First-principles data

When Ti₃HfO₈ (C2/m) ([001] axis strained by +1.5%, remaining dimensions unchanged) is calculated with PBE, the theoretical direct band gap is 1.955 eV. When rutile SnO2 (P42/mnm) (-1.5% biaxial strain in the (001) plane) is calculated with PBE0, the theoretical direct band gap is 3.238 eV. Experimentally, unstrained SnO2 (rutile, P42/mnm) has a band gap of 3.8 eV (powder, UV-vis-NIR diffuse reflectance).